First-principles data

[PBE] YScGaN3 (space group P3m1): elastic constant C33 = 357.8 GPa, elastic constant C44 = 68.07 GPa, hole mass (harmonic mean over directions) = 0.636 m_e
[PBEsol] ordered Al0.75In0.25N (space group I4/mmm, no. 139): elastic constant C33 = 415.4 GPa, elastic constant C44 = 221.2 GPa, Poisson's ratio (Hill average) = 0.213, longitudinal speed of sound in a polycrystal = 9.118 km/s, transverse speed of sound in a polycrystal = 5.505 km/s, elastic Debye temperature = 854.9 K
[LDA] Sc2O2Se (space group I4/mmm, no. 139): elastic constant C33 = 195.2 GPa, elastic constant C44 = 11.83 GPa, hole mass (harmonic mean over directions) = 0.463 m_e
[LDA] rhombohedral germanium(II) telluride: elastic constant C33 = 56.58 GPa, elastic constant C44 = 41.62 GPa, Poisson's ratio (Hill average) = 0.199, longitudinal speed of sound in a polycrystal = 3.753 km/s, transverse speed of sound in a polycrystal = 2.301 km/s, elastic Debye temperature = 255.1 K; vs lab value: Poisson's ratio = 0.27 (resonant ultrasound spectroscopy at room temperature), longitudinal speed of sound = 2.98 km/s (polycrystal, 300 K, resonant ultrasound), transverse speed of sound = 1.74 km/s (polycrystal, 300 K, resonant ultrasound), Debye temperature = 205 K (trigonal, distorted NaCl, calorimetric, 3-D Debye fit to heat capacity, 50 K to room temperature)
[PBEsol] stishovite (SiO2) (space group P42/mnm): elastic constant C33 = 709.6 GPa, elastic constant C44 = 234.5 GPa, Poisson's ratio (Hill average) = 0.216, longitudinal speed of sound in a polycrystal = 11.65 km/s, transverse speed of sound in a polycrystal = 7.015 km/s, elastic Debye temperature = 1157 K; vs lab value: C33 = 776 GPa (stishovite (rutile structure), 298 K), C44 = 252 GPa (stishovite (rutile structure), 298 K), Poisson's ratio = 0.217 (single crystal, Hill average of measured single-crystal constants), longitudinal speed of sound = 11.78 km/s (polycrystal, ultrasonic), transverse speed of sound = 7.17 km/s (at room temperature, by ultrasonic measurement, on a sintered polycrystal), Debye temperature = 1152 K (stishovite, 298 K)
[PBEsol] GaInN2 (space group P4/mmm): elastic constant C33 = 303.0 GPa, elastic constant C44 = 146.3 GPa
[PBEsol] YInN2 (space group R-3m, no. 166): elastic constant C33 = 300.6 GPa, elastic constant C44 = 69.59 GPa
[GFN1-xTB (tight binding)] 2H-carborundum, B4-type starting model: elastic constant C33 = 469.4 GPa, elastic constant C44 = 107.4 GPa, energy relative to the P63mc structure = 19.63 meV/atom
[WC] ordered SnSe0.5S1.5 (space group R-3m, no. 166): elastic constant C33 = 83.94 GPa, elastic constant C44 = 23.68 GPa, Poisson's ratio (Hill average) = 0.235, longitudinal speed of sound in a polycrystal = 3.884 km/s, transverse speed of sound in a polycrystal = 2.286 km/s, elastic Debye temperature = 260.6 K
[PBEsol] AlNO4 (space group I-4, no. 82): elastic constant C33 = 65.39 GPa, elastic constant C44 = 32.96 GPa, Poisson's ratio (Hill average) = 0.274, longitudinal speed of sound in a polycrystal = 5.724 km/s, transverse speed of sound in a polycrystal = 3.192 km/s, elastic Debye temperature = 477.0 K
[PBEsol+D3(BJ)-ATM] NaMgBi (space group P4/nmm): elastic constant C33 = 53.47 GPa, elastic constant C44 = 9.42 GPa, Poisson's ratio (Hill average) = 0.284, longitudinal speed of sound in a polycrystal = 3.051 km/s, transverse speed of sound in a polycrystal = 1.676 km/s, elastic Debye temperature = 185.7 K
[PBE] InAl2P3 (space group P3m1, no. 156), fixed InAl2As3 cell: elastic constant C33 = 104.5 GPa, elastic constant C44 = 33.73 GPa, Poisson's ratio (Hill average) = 0.160, longitudinal speed of sound in a polycrystal = 5.682 km/s, transverse speed of sound in a polycrystal = 3.615 km/s, elastic Debye temperature = 402.5 K
[PBE+D3(BJ)] ReSTe (space group P63mc, no. 186): elastic constant C33 = 69.38 GPa, elastic constant C44 = 21.58 GPa, Poisson's ratio (Hill average) = 0.257
[PBE+D3(BJ)] AsSbCl3I3 (space group P3): elastic constant C33 = 12.27 GPa, elastic constant C44 = 3.26 GPa, Poisson's ratio (Hill average) = 0.193
[r2SCAN+rVV10] HfSnSe4 (space group P-3m1, no. 164): elastic constant C33 = 30.22 GPa, elastic constant C44 = 8.82 GPa, Poisson's ratio (Hill average) = 0.240
[PBE+D3(BJ)] diyttrium triselenide (Y2Se3) (space group R-3m, no. 166): elastic constant C33 = 42.83 GPa, elastic constant C44 = 9.67 GPa, Poisson's ratio (Hill average) = 0.272